Simulation summary

ordered W0.25Mo0.75Se2 (P-6m2), +0.75% uniaxial strain parallel to [11-20]
functional: r²SCANh
theoretical smallest valence-to-conduction band gap at the same k-point: 1.714 eV

Li4TiS4 (I-42m)
functional: PBEsol+SOC
theoretical smallest valence-to-conduction band gap at the same k-point: 2.781 eV

CuBiS2 (Pnma)
functional: sX-LDA
theoretical smallest valence-to-conduction band gap at the same k-point: 1.425 eV
lab value: band gap 1.65 eV

CsYCdCl6 (P312), on the lattice of CsYCdBr6
functional: optB86b-vdW
remark: doubtful: it relaxed to a cell whose proportions differ from the given one's by over 8%
theoretical smallest valence-to-conduction band gap at the same k-point: 3.696 eV

B5N3PAs (Imm2), +1.5% shear strain between [001] and [100]
functional: GW (G0W0@HSE06)
theoretical smallest valence-to-conduction band gap at the same k-point: 1.608 eV

ordered CsSbS0.5TeSe0.5 (P1)
functional: HSE06
theoretical smallest valence-to-conduction band gap at the same k-point: 2.087 eV

RbMgP (P4/nmm), on the lattice of KMgP
functional: PBEsol
theoretical smallest valence-to-conduction band gap at the same k-point: 1.726 eV

GeSi13 (R3m)
functional: r²SCAN+rVV10
theoretical smallest valence-to-conduction band gap at the same k-point: 1.742 eV

yttrium orthoniobate (P2/c)
functional: evGW0@r²SCAN
theoretical smallest valence-to-conduction band gap at the same k-point: 5.830 eV
lab value: YNbO4 (C2/c): optical gap 4.4 eV (at an unstated temperature, from Tauc plots of transmittance, on a single crystal)

Pb2Zn3S3Se2 (R3m)
functional: HSE06
theoretical smallest valence-to-conduction band gap at the same k-point: 1.739 eV

AuCd2AlSe4 (I-42m)
functional: HSE06
theoretical smallest valence-to-conduction band gap at the same k-point: 1.200 eV

KNa2P (Fm-3m)
functional: AM05
theoretical smallest valence-to-conduction band gap at the same k-point: 1.012 eV